Computed values

revPBE+D3 run on PtSe2 in P-3m1 finished: a-axis lattice constant = 3.759 angstrom, c lattice constant = 4.684 angstrom; vs experiment: a = 3.732, c = 5.072 Å (CdI2 type)
LDA run on rock-salt BaO in Fm-3m finished: a-axis lattice constant = 5.434 angstrom; vs experiment: a = 5.54 Å (NaCl type)
PBE+D3 run on rhombohedral V2O3 finished: a-axis lattice constant = 4.845 angstrom, c lattice constant = 14.219 angstrom; vs experiment: a = 4.949 Å (corundum)
vdW-DF-cx run on rock-salt SrTe in Fm-3m finished: a-axis lattice constant = 6.628 angstrom; vs experiment: a = 6.65 Å (rock salt)
GGA-PBE run on B6P in R-3m finished: a-axis lattice constant = 5.994 angstrom; vs experiment: a = 5.992, c = 11.861 Å (rhombohedral, ceramic, hexagonal setting, powder X-ray diffraction)
PBE0 run on Cd12Ge17B8O58 in P-4 finished: a-axis lattice constant = 14.977 angstrom, c lattice constant = 4.713 angstrom; vs experiment: a = 14.928, c = 4.697 Å (293 K, diffraction)
HSE run on B2 AlIr in Pm-3m finished: a-axis lattice constant = 2.983 angstrom; vs experiment: a = 2.983 Å (powder)
r2SCAN+D3 run on rock-salt CsF in Fm-3m finished: a-axis lattice constant = 5.981 angstrom; vs experiment: a = 6.02 Å (NaCl structure, 293 K)